{"compound": "Ba2RhH6", "space_group": "Fm-3m", "method": "r2SCAN", "average volume per atom [Å^3/atom]": 14}
{"compound": "Y5Si3 (yttrium silicide)", "space_group": "I4/mcm", "method": "r2SCAN", "average volume per atom [Å^3/atom]": 24}
{"compound": "Ni12Pt12B", "space_group": "Fmmm", "method": "r2SCAN", "average volume per atom [Å^3/atom]": 13}
{"compound": "Ra3ZnTe4 (radium zinc telluride)", "space_group": "Pnma", "method": "r2SCAN+rVV10", "average volume per atom [Å^3/atom]": 39}
{"compound": "stishovite (SiO2)", "space_group": "P42/mnm", "method": "r2SCAN", "average volume per atom [Å^3/atom]": 8, "expt.": "volume = 7.76 Å³/atom (diffraction)"}
{"compound": "WCoSi", "space_group": "Pnma", "method": "r2SCAN", "average volume per atom [Å^3/atom]": 12}
{"compound": "4H-GaSb", "space_group": "P63mc", "method": "r2SCAN", "average volume per atom [Å^3/atom]": 29}
{"compound": "Tl2ReTc3O16", "space_group": "P-1", "method": "r2SCAN+rVV10", "average volume per atom [Å^3/atom]": 16}
{"compound": "NaTi5O4 (sodium titanium oxide)", "space_group": "P-3m1", "method": "r2SCAN+rVV10", "average volume per atom [Å^3/atom]": 11}
{"compound": "Ba2Ca2Cu2Ga2O6SeS", "space_group": "P21/m", "method": "HSE06+D3", "average volume per atom [Å^3/atom]": 15}
{"compound": "Mn-Ni-Al compound MnNiAl2", "space_group": "I4/mmm", "method": "r2SCAN", "average volume per atom [Å^3/atom]": 13}
{"compound": "Be31InAsTe31", "space_group": "Cm", "method": "r2SCAN", "average volume per atom [Å^3/atom]": 23}
{"compound": "WCo2Rh", "space_group": "Cmcm", "method": "r2SCAN", "average volume per atom [Å^3/atom]": 12}
{"compound": "Ac2Ti3O9 (actinium titanium oxide)", "space_group": "P-3m1", "method": "r2SCAN", "average volume per atom [Å^3/atom]": 13}
{"compound": "Sm4Cd2PdPtO12", "space_group": "P21/c", "method": "r2SCAN", "average volume per atom [Å^3/atom]": 13}
{"compound": "La2ThAlC (lanthanum thorium aluminum carbide)", "space_group": "P4/mmm", "method": "PBEsol", "average volume per atom [Å^3/atom]": 26}
{"compound": "HfGe2MoTe3O2F16", "space_group": "P1", "method": "r2SCAN+rVV10", "average volume per atom [Å^3/atom]": 16}
{"compound": "Hf5CO8", "space_group": "P-3m1", "method": "r2SCAN", "average volume per atom [Å^3/atom]": 11}
{"compound": "GaNbSi22O48", "space_group": "P1", "method": "r2SCAN+rVV10", "average volume per atom [Å^3/atom]": 13}
{"compound": "Nb-Co-Al compound Nb2CoAl3", "space_group": "P63/mmc", "method": "r2SCAN", "average volume per atom [Å^3/atom]": 15}
{"compound": "Cu2HgSnTe4 (copper mercury tin telluride)", "space_group": "Pnma", "method": "PBEsol", "average volume per atom [Å^3/atom]": 29}
{"compound": "Cs4Ta3Ni3As6 (cesium tantalum nickel arsenide)", "space_group": "C222", "method": "r2SCAN+rVV10", "average volume per atom [Å^3/atom]": 37}
{"compound": "Sc-Os compound Sc2Os", "space_group": "I4/mcm", "method": "r2SCAN", "average volume per atom [Å^3/atom]": 20}
{"compound": "LiMgVO4 (lithium magnesium vanadium oxide)", "space_group": "Cmcm", "method": "r2SCAN+rVV10", "average volume per atom [Å^3/atom]": 11, "expt.": "volume = 10.80 Å³/atom (293 K, diffraction)"}